DFT results

Q: What does SG4 give for orthorhombic TaNb$_2$W$_2$Mo (Cmmm, No. 65) (remark: without LO-TO splitting)?
A: The highest phonon wavenumber at q = 0 (without LO–TO splitting) is 243 cm^-1.

Q: What does DFT (r2SCAN) give for trigonal B$_6$SbP$_5$ (P31m, No. 157) (remark: doubtful)?
A: The mean high-frequency relative permittivity is 9.295 and the polarization-averaged long-wavelength refractive index is 3.049.

Task: estimate the DFT-PBEsol result for NbV7Ru4 (Cm).
Answer: speed of sound (longitudinal, polycrystalline) 6.687 km/s, v$_t$ (polycrystal) 3.503 km/s and Debye temperature from elastic wave velocities 491.2 K

Task: estimate the AM05 result for hexagonal InCu (P6$_3$/mmc, No. 194) (pressure: 20 GPa).
Answer: mean atomic volume 15.6 Å^3/atom

Q: What does PET-MAD-S 1.6 (machine-learned potential) give for SrSn2 (P-3m1) (remark: without LO-TO splitting)?
A: The highest phonon wavenumber at q = 0 (without LO–TO splitting) is 163 cm^-1.

Q: What does rVV10 give for trigonal HfMo$_3$S$_6$Te$_2$ (P3m1, No. 156) (remark: without LO-TO splitting)?
A: The highest phonon wavenumber at q = 0 (without LO–TO splitting) is 407 cm^-1.

Task: estimate the MS-PBEl result for tetragonal ordered YAs$_{0.2}$Sb$_{0.8}$ (I4/mmm, No. 139).
Answer: electronic DOS in a window of about ±0.2 eV centered on the Fermi energy 0.126 states/eV per atom

Q: What does SevenNet-0 (machine-learned potential) give for tetragonal Rh$_5$Zn (P4/mmm, No. 123)?
A: The Voigt–Reuss–Hill shear modulus is 47.43 GPa, the Hill-averaged Young's modulus is 131.6 GPa, the C$_{11}$ is 286.5 GPa, the C$_{12}$ is 122.7 GPa, the C$_{13}$ is 174.9 GPa and the C$_{33}$ is 224.6 GPa.

Task: estimate the PET-OMat-S (machine-learned potential) result for tetragonal InBi (P4/nmm, No. 129) ([100]–[001] shear strain: +1.5%).
Answer: lowest q = 0 optical phonon frequency ν$_{opt}$ (minus sign if imaginary) 31.20 cm^-1

Task: estimate the hybrid DFT (HSE06) result for rhombohedral InAl$_3$P$_2$As$_2$ (R3m, No. 160) (pressure: 2 GPa).
Answer: theoretical E$_g$ 1.94 eV

Task: estimate the hybrid DFT (HSE06) result for orthorhombic CeZn$_2$GaAl (Imm2, No. 44).
Answer: net spin moment 0.20 μB/atom

Task: estimate the PBEsol+DMFT result for tetragonal ordered W$_{2.5}$Mo$_{0.5}$Al (P$\bar{4}$m2, No. 115).
Answer: largest persistent d-electron local moment in the paramagnet 0.026 μB, largest equal-time local magnetic moment of any d shell 1.730 μB and QP mass enhancement 1.017

Q: What does hybrid DFT (HSE06) give for tetragonal AlBN$_2$ (P$\bar{4}$m2, No. 115) (pressure: 10 GPa)?
A: The theoretical E$_g$ is 4.44 eV.

Task: estimate the WC result for Ba4SiGeS4Se4 (Pm) (remark: doubtful: it includes the strain energy of another functional's geometry).
Answer: formation energy referenced to the P21/m phases of Ba$_2$SiS$_2$Se$_2$ and Ba$_2$GeS$_2$Se$_2$ 0.760 meV per atom

Task: estimate the DFT-PBEsol result for orthorhombic ordered Nb$_{0.5}$Ta$_{0.5}$Mo$_2$ (Cmmm, No. 65).
Answer: lowest q = 0 optical phonon frequency ν$_{opt}$ (minus sign if imaginary) 163.2 cm^-1

In the lab, SiC (F-43m) shows a volume of 10.35 Å³/atom (diffraction).
Task: estimate the DFT (r2SCAN) result for 3C-SiC (F-43m).
Answer: mean atomic volume 10.3 Å^3/atom

Q: What does DFT-PBEsol give for tetragonal CaPtLi$_2$ (P4/mmm, No. 123)?
A: The theoretical E$_g$ is 0.00 eV.

Task: estimate the SevenNet-l3i5 (machine-learned potential) result for hexagonal Cd$_4$Pd$_2$GaAl (P$\bar{6}$m2, No. 187).
Answer: incompressibility 83 GPa

Task: estimate the hybrid DFT (HSE06) result for Cu3AuZn4 (P4/mmm).
Answer: theoretical E$_g$ 0.00 eV

Task: estimate the r2SCAN+rVV10 result for rhombohedral Sn$_2$HfSiO$_6$ (R3, No. 146) (-1% (0001) biaxial strain).
Answer: strain energy E$_s$ 2.509 meV per atom and average of the two in-plane principal stresses (tension taken as positive) -2.708 GPa

Q: What does DFT (r2SCAN) give for tetragonal ordered Cd$_{0.4}$Zn$_{0.6}$Te (I$\bar{4}$m2, No. 119) (fixed Mg$_2$Zn$_3$Te$_5$ cell) (remark: without LO-TO splitting)?
A: The highest phonon wavenumber at q = 0 (without LO–TO splitting) is 193 cm^-1.

Q: What does DFT (r2SCAN) give for orthorhombic SrPtO$_3$ (Imma, No. 74)?
A: The lowest q = 0 optical phonon frequency ν$_{opt}$ (minus sign if imaginary) is 87.34 cm^-1.

Task: estimate the DFT (LDA) result for orthorhombic CoNiB$_2$ (Amm2, No. 38).
Answer: electronic DOS in a window of about ±0.2 eV centered on the Fermi energy 0.515 states/eV per atom and mean magnitude of the group velocity on the Fermi surface 3.278 10⁵ m/s

Q: What does OFR2 give for orthorhombic ReCrB$_2$ (Amm2, No. 38)?
A: The electronic DOS in a window of about ±0.2 eV centered on the Fermi energy is 0.611 states/eV per atom and the mean magnitude of the group velocity on the Fermi surface is 4.204 10⁵ m/s.